Computed values

formula  symmetry  case  observed  method  remark  result
scheelite-type CaZnF4  -  -  -  DSH  -  calculated bandgap energy 11.5 eV
Ba3In2As4  C2/c  -  -  r²SCAN+D4  -  me* 0.19 m_0
IrPt2  P-3m1  -  -  PBEsol  -  volume per atom 15 Å3/atom
titanite-type CaGe2O5  C2/c  -1% uniaxial strain along [010]  -  r2SCAN  without LO-TO splitting  highest Γ-point phonon frequency 881 cm^-1
Ca2ZnIn3  Cm  -  -  r2SCAN  -  DOS near EF (about ±0.2 eV) 0.324 states/eV per atom; directionally averaged bare plasma frequency 3.698 eV; orientation-averaged ρλ product 24.18 10⁻¹⁶ Ω m²
BaCaSb  P4/nmm  -  -  PBEsol  -  bulk modulus B 30 GPa
AgAl  Amm2  -  -  LDA  -  calculated bandgap energy 0.0 eV
CoAgTe4  P2/m  at 1.5 GPa  -  LDA  -  volume per atom 23 Å3/atom
Au3Ag  Pmm2  at 1.5 GPa  -  EAM (force field)  without LO-TO splitting  highest Γ-point phonon frequency 155 cm^-1
ordered Al0.5Ga0.5VO4  C2/m  -  -  HSE12  doubtful: it includes the strain energy of another functional's geometry  ΔE_mix vs. Cmcm GaVO4 and Cmcm AlVO4 -0.505 meV per atom
CsNdS2  P6_3/mmc  -  -  r2SCAN  -  volume per atom 31 Å3/atom
Mg2Pt  C2/c  -  -  PBEsol  -  wavenumber of the lowest-lying optical phonon at the Brillouin zone centre (negative if imaginary) 69.87 cm^-1; electron-phonon mass enhancement parameter λ 0.246; mean free path le of conduction electrons at 300 K 16.95 nm
ordered CdBeS1.5Se0.5  R3m  -1.5% uniaxial strain along [1-100]  -  HSE06  -  calculated bandgap energy 2.6 eV
InGa2As3  C222  -  -  PET-MAD-S 1.6+D3(BJ) (machine-learned potential)  -  volume per atom 24 Å3/atom
3R-molybdenum ditelluride  -  -  MoTe2 (P63/mmc): smallest direct gap 1.03 eV (room-temperature photoluminescence)  B1WC  -  calculated minimum direct band gap 1.762 eV
RbKH2Cl4  I422  -  -  r²SCAN-L  -  volume per atom 24 Å3/atom
AuZn2Al6  P-62m  on the lattice of NiZn2Al6  -  r2SCAN  -  DOS near EF (about ±0.2 eV) 0.238 states/eV per atom
NOClF4  I4cm  at 3 GPa  -  rVV10  -  wavenumber of the lowest-lying optical phonon at the Brillouin zone centre (negative if imaginary) 62.45 cm^-1
SrGa2Te4  I422  -  -  r2SCAN  -  formation energy -0.9 eV per atom
FrYO2  P6_3/mmc  -  -  r2SCAN  -  volume per atom 19 Å3/atom
elpasolite cesium silver indium chloride  -  -  a = 10.481 Å (cubic double perovskite (elpasolite), powder XRD)  PBEsol  -  volumetric mass density 4.163 g/cm³; average nearest-neighbor distance 2.773 Å; cell parameter a 10.38 Å; In-site bond length averaged over the 6 nearest neighbours 2.532 Å
NbRh  P4/mmm  +3.6% shear strain between [100] and [001]  -  r2SCAN  without LO-TO splitting  highest Γ-point phonon frequency 222 cm^-1
Sr2Bi2O7  Imma  +1% biaxial strain in the (010) plane  -  HSE06  without LO-TO splitting  highest Γ-point phonon frequency 699 cm^-1
CuInSn  P6_3mc  -  -  PBEsol  -  volume per atom 21 Å3/atom
CaRuPdIn  F-43m  -  -  r2SCAN  -  volume per atom 18 Å3/atom
IrSn2  I4/mcm  -  -  MGGAC  -  DOS near EF (about ±0.2 eV) 0.319 states/eV per atom
EuMg6In2  P4/mmm  -  -  PBEsol  -  net spin moment 0.8 μB per atom
CsMgAuSe2  Cmme  on the lattice of CsMgAuTe2  -  HSE06  -  calculated minimum direct band gap 2.945 eV
MgZn2Se3  I-4m2  -  -  optPBE-vdW  -  Debye temperature from elastic constants 255.4 K
Cs2K2OBr2  I4/mmm  -  -  MS-B86bl  -  volume per atom 40 Å3/atom
Sn4CdSTe4  R3m  -  -  r2SCAN  -  volume per atom 30 Å3/atom
Zr3Rh2PdAl3  P-62m  -  -  HSE06  -  calculated bandgap energy 0.0 eV